With PET-OMAD-S (machine-learned potential), we obtain for Pt$_2$Ag$_7$ (space group P$\bar{6}$2m) a volume of 16.4 Å³ per atom.

Calculations on MgCd$_2$Sn$_2$Se$_5$ (space group R3m) with MACE-MPA-0 (machine-learned potential) yield a volume of 24.7 Å³ per atom.

Calculations on corundum-type V2O3 (space group R-3c) with GGA-PBEsol (remark: doubtful) yield a volume of 9.4 Å³ per atom. In experiments on it, the volume is 9.88 Å³/atom (diffraction).

With GGA-PBEsol, we obtain for Ta2SnO6 (space group C2/m) a volume of 14.4 Å³ per atom. In the lab, Ta2SnO6 (Cc) shows a volume of 12.85 Å³/atom (diffraction).

With GGA-PBEsol, we obtain for ordered SrSe$_{0.25}$Te$_{0.75}$ (space group Cmmm) a volume of 34.6 Å³ per atom.

Calculations on VCr$_3$Ru$_4$ (space group Im$\bar{3}$m) with GGA-PBEsol yield a volume of 12.9 Å³ per atom.

Calculations on Ti5TaCo6 (space group Cmmm) with r²SCAN yield a volume of 13.5 Å³ per atom.

Calculations on Ga$_4$NPAs$_2$ (space group I$\bar{4}$2m) with GFN1-xTB (tight binding) yield a volume of 20.3 Å³ per atom.

Calculations on Ta$_3$PdPt$_2$ (space group P4/mmm) with GGA-PBEsol yield a volume of 15.9 Å³ per atom.

With PET-MAD-S 1.6 (machine-learned potential), we obtain for RbWCl$_6$ (space group R$\bar{3}$m) a volume of 28.0 Å³ per atom.

With r²SCAN, we obtain for ordered CuSnAs$_{0.5}$PSb$_{0.5}$ (space group C2) a volume of 23.6 Å³ per atom.

With HSE, we obtain for Co$_6$CuAg (space group Pmm2) (remark: doubtful: the cell isn't fully relaxed) a volume of 13.0 Å³ per atom.

With PET-OMat-S (machine-learned potential), we obtain for TiW2NbO8 (space group Cmm2) (remark: doubtful: it relaxed to a cell whose proportions differ from the given one's by over 8%) a volume of 12.0 Å³ per atom.

Calculations on ZrTi3S4Se4 (space group Cm) with r²SCAN+D3(BJ) yield a volume of 21.7 Å³ per atom.

Calculations on FrCdP (space group P4/nmm) with HSE (remark: doubtful: the cell may not be fully relaxed) yield a volume of 31.9 Å³ per atom.

Calculations on Mn8Co (space group I4/mmm) with PET-OMat-S (machine-learned potential) (remark: not the ground state) yield a volume of 11.1 Å³ per atom.

With SevenNet-0 (machine-learned potential), we obtain for AgCu$_5$ (space group P4/mmm) a volume of 12.9 Å³ per atom.

With r²SCAN, we obtain for HfFeNiSi$_2$ (space group I$\bar{4}$m2) a volume of 13.3 Å³ per atom.

With ADP (force field), we obtain for Cr (space group Im-3m) a volume of 11.9 Å³ per atom. In the lab, it shows a volume of 11.99 Å³/atom (diffraction).

With r²SCAN, we obtain for vanadium monoboride (space group Pnma) a volume of 9.0 Å³ per atom. When VB (Cmcm) is measured, the volume is 9.43 Å³/atom (diffraction).

With r²SCAN+D3(BJ)-ATM, we obtain for Sc$_2$Zn$_2$O$_5$ (space group P$\bar{3}$m1) a volume of 11.3 Å³ per atom.

Calculations on Co$_3$Pd (space group P6$_3$/mmc) with MEAM (force field) yield a volume of 12.2 Å³ per atom.

Calculations on ordered Mg$_{0.4}$Cd$_{0.6}$Se$_{0.4}$Te$_{0.6}$ (space group F222) with SevenNet-0 (machine-learned potential) yield a volume of 32.9 Å³ per atom.

With GGA-PBEsol, we obtain for TiWP$_2$ (space group P$\bar{3}$m1) a volume of 14.4 Å³ per atom.

Calculations on YHBrI (space group P6$_3$mc) with r²SCAN+D3(BJ) yield a volume of 24.4 Å³ per atom.

With PET-MAD-S 1.6 (machine-learned potential), we obtain for Ta$_2$Nb$_5$ (space group R$\bar{3}$m) a volume of 18.2 Å³ per atom.

Calculations on Pb$_5$GeSe$_6$ (space group P$\bar{6}$2m) with r²SCAN yield a volume of 28.4 Å³ per atom.

Calculations on Cd$_3$Se$_2$Te (space group Fdd2) with r²SCAN yield a volume of 30.8 Å³ per atom.

With PET-OMat-S (machine-learned potential), we obtain for SrLa$_3$Zn$_2$ (space group P4/mmm) a volume of 33.0 Å³ per atom.

Calculations on VWBC (space group Pm) with GGA-PBEsol yield a volume of 9.2 Å³ per atom.

With PET-OMAD-S (machine-learned potential), we obtain for Ca$_2$Cu$_2$Sn (space group C2/c) a volume of 21.2 Å³ per atom.

Calculations on NbW$_3$S$_8$ (space group R$\bar{3}$m) with r²SCAN+D3(BJ) yield a volume of 18.4 Å³ per atom.